Calculated properties

Task: estimate the r2SCAN result for alpha-MgH₂.
Answer: calculated band gap 4.38 eV

In experiments on ZrSiO4 (I41/amd), the band gap is 7.1 eV (estimate from synchrotron-excited luminescence spectra).
Q: What does HSE06@PBE give for ZrSiO₄ in I4₁/amd?
A: The calculated band gap is 6.89 eV.

Experimentally, AlH3 (R-3c) has an optical gap of 3.72 eV (powder, UV-vis diffuse reflectance absorption edge).
Task: estimate the GW (G₀W₀@PBE) result for AlH₃ in R3̄c.
Answer: calculated band gap 4.53 eV

Experiment gives CsH (Fm-3m) a band gap of 4.4 eV (at zero pressure).
Q: What does GW (G₀W₀@PBE) give for rock-salt CsH in Fm3̄m?
A: The calculated band gap is 4.24 eV.

Task: estimate the LDA (VWN) result for C11b Ti₂Pd.
Answer: calculated band gap 0.00 eV

Q: What does rSCAN give for GaBP₂ in P4̄m2 ((001) in-plane biaxial strain of -1.5%)?
A: The calculated band gap is 0.41 eV.

Q: What does PBE0 give for ordered AlAs₀.₅Sb₀.₅ in P4̄m2 (P = 4 GPa)?
A: The calculated band gap is 1.96 eV.

Task: estimate the GW (G₀W₀@PBEsol) result for InAlO₃ in R3m.
Answer: calculated band gap 4.04 eV

Task: estimate the WC result for beta-BaZn₂P₂.
Answer: calculated band gap 0.00 eV

Q: What does PBEsol give for CaGaSiH in P3m1 (+1.5% biaxial strain in the (0001) plane)?
A: The calculated band gap is 0.00 eV.

In experiments on unstrained BP (F-43m), the band gap is 2.0 eV (298 K).
Task: estimate the PBE result for c-BP (+1% strain along [111], no Poisson relaxation).
Answer: calculated band gap 1.21 eV

In experiments on GeTe (R3m), the band gap is 0.6 eV (distorted rock salt).
Task: estimate the PBEsol result for alpha-GeTe in R3m.
Answer: calculated band gap 0.35 eV